Computed values

According to DFT (LDA), Ba3In2Sn3 (space group Cmcm) (remark: doubtful: it includes the strain energy of another functional's geometry) has an energy of formation of -0.62 eV per atom. At the DFT-r2SCAN level, caesium lead iodide (space group Cmcm, #63) shows an energy of formation of -1.34 eV per atom. Experimentally, CsPbI3 (Pnma) has a formation enthalpy of -538.9 kJ/mol (solution calorimetry in DMSO).